{"formula": "KNb3O8", "sg": "Pmmn", "expt.": "KNb3O8 (Cmcm): optical gap = 3.06 eV (solid-state synthesis, photocatalyst powder)", "xc": "DFT-HSE06", "calculated least direct gap [eV]": 4.42, "calculated band gap with spin-orbit coupling [eV]": 4.19, "density [g/cm³]": 3.96, "energy above competing phases [meV/atom]": -9}
{"formula": "Ba2Ge2Te5", "sg": "Pna2_1", "xc": "DFT-HSE06", "calculated least direct gap [eV]": 1.43, "calculated band gap with spin-orbit coupling [eV]": 1.30}
{"formula": "Cu2ZnSiSe3S", "sg": "Cm", "xc": "DFT-HSE06", "calculated least direct gap [eV]": 1.82, "calculated band gap with spin-orbit coupling [eV]": 1.79}
{"formula": "Al2TiO5", "sg": "Pnma", "xc": "DFT-r2SCAN", "calculated least direct gap [eV]": 3.40}
{"formula": "defect chalcopyrite ZnIn2Te4", "expt.": "smallest direct gap = 1.87 eV (reflectivity)", "xc": "DFT-HSE06", "calculated least direct gap [eV]": 1.73}
{"formula": "La3YO6", "sg": "Ia-3", "xc": "DFT-HSE06", "calculated least direct gap [eV]": 4.80, "calculated band gap with spin-orbit coupling [eV]": 4.54, "density [g/cm³]": 5.74, "energy above competing phases [meV/atom]": 21}
{"formula": "skippenite (Bi2TeSe2)", "sg": "R-3m", "expt.": "Bi2TeSe2 (alloy, R-3m): band gap = 0.25 eV (ARPES at 10-80 K)", "xc": "DFT-HSE06", "calculated least direct gap [eV]": 1.20}
{"formula": "baryte (BaSO4)", "xc": "DFT-HSE06", "calculated least direct gap [eV]": 8.18, "calculated band gap with spin-orbit coupling [eV]": 8.13}